{"formula": "wurtzite CdS", "case": "-2% [0001] uniaxial strain", "xc": "PBEsol", "remark": "without LO-TO splitting", "highest Γ-point phonon frequency [cm^-1]": 298, "experiment": "CdS (F-43m): highest zone-centre phonon 246 cm⁻¹ (film, 4.1 nm, 100 K, in situ resonant Raman)"}